Simulation summary

[MACE-MPA-0 (machine-learned potential)] CdSi2 [No. 166]: volume per atom = 20.6 Å3/atom
[PET-OMat-S (machine-learned potential)] ordered Zr0.5Ti0.5Si [No. 47], at 12 GPa: volume per atom = 15.0 Å3/atom
[GGA-PBE] LuScCe2O6 [No. 156]: volume per atom = 14.1 Å3/atom
[LDA] Cu3Ru [No. 123]: volume per atom = 11.6 Å3/atom
[rev-vdW-DF2] TaTiSiGe [No. 47], +2% biaxial strain in the (001) plane: volume per atom = 16.3 Å3/atom
[SevenNet-0 (machine-learned potential)] scandium sesquioxide [No. 160]: volume per atom = 12.6 Å3/atom; vs measured: Sc2O3 (Ia-3): volume = 11.80 Å³/atom (diffraction)
[GGA-PBEsol] TiHfFe4 [F-43m] (remark: doubtful): volume per atom = 12.9 Å3/atom
[revPBE] wurtzite zinc monoxide [No. 186]: volume per atom = 12.5 Å3/atom; vs measured: volume = 11.90 Å³/atom (298 K, diffraction)
[MACE-MPA-0 (machine-learned potential)] PtRu5 [No. 59]: volume per atom = 14.1 Å3/atom
[rev-vdW-DF2] Ge4SSe2Te [No. 6], +3% uniaxial strain along [001]: volume per atom = 24.6 Å3/atom
[LDA] ordered Mg0.5Zn0.5O [No. 156], +1% biaxial strain in the (11-20) plane: volume per atom = 11.6 Å3/atom
[PET-MAD-S 1.6 (machine-learned potential)] Na3F2Cl [No. 15]: volume per atom = 15.6 Å3/atom
[r²SCAN] TiSiN [No. 109], +1.6% biaxial strain in the (001) plane: volume per atom = 11.6 Å3/atom
[CHGNet 0.3.0 (machine-learned potential)] CrTa2N3 [No. 187], at 4 GPa: volume per atom = 9.9 Å3/atom
[GGA-PBE] D022-Ga3Ti, -3% uniaxial strain along [110]: volume per atom = 15.6 Å3/atom; vs measured: unstrained Ga3Ti (I4/mmm): volume = 15.75 Å³/atom (diffraction)
[GGA-PBEsol] elpasolite (dipotassium sodium aluminum hexafluoride), +3% biaxial strain in the (110) plane: volume per atom = 13.9 Å3/atom; vs measured: unstrained K2NaAlF6 (Fm-3m): volume = 13.36 Å³/atom (diffraction)
[PET-OMat-S+D3(BJ) (machine-learned potential)] ScAuCl4 [No. 12]: volume per atom = 26.3 Å3/atom
[PET-MAD-S 1.6 (machine-learned potential)] wurtzite zinc monoselenide [No. 186], +1% biaxial strain in the (0001) plane: volume per atom = 23.1 Å3/atom; vs measured: unstrained ZnSe (P63mc): volume = 22.39 Å³/atom (diffraction)
[r2SCAN+rVV10] ordered Si0.5Sn0.5 [No. 186]: volume per atom = 27.1 Å3/atom
[LDA] AgBiO2 [C2/m], -1.2% uniaxial strain along [001]: volume per atom = 17.4 Å3/atom
[PET-MAD-S 1.6 (machine-learned potential)] ordered Sn0.375Si0.125Ge0.5 [No. 215], -0.8% biaxial strain in the (001) plane: volume per atom = 26.6 Å3/atom
[MACE-MPA-0 (machine-learned potential)] Ga3NAs2 [No. 156], -0.5% uniaxial strain along [0001]: volume per atom = 19.5 Å3/atom
[LDA] gamma-titanium monohydride [No. 131]: volume per atom = 9.4 Å3/atom
[SevenNet-0+D3(BJ) (machine-learned potential)] ordered Zr0.5Ti0.5O2 [No. 65]: volume per atom = 11.8 Å3/atom